First-principles data

Calculations on Ti2MnRh2AuGa2 (No. 115) with r2SCAN+rVV10 yield a mean atomic volume of 14.0 Å^3/atom. Calculations on Cu3Co (No. 166) with r2SCAN yield a mean atomic volume of 11.6 Å^3/atom. With PET-MAD-S 1.6 (machine-learned potential), we obtain for PtAg3 (No. 221) a mean atomic volume of 16.7 Å^3/atom. In the lab, CaMgSi (Pnma) shows a volume of 22.68 Å³/atom (100 K, diffraction). With HSE06, we obtain for CaMgSi (No. 129) a mean atomic volume of 23.3 Å^3/atom.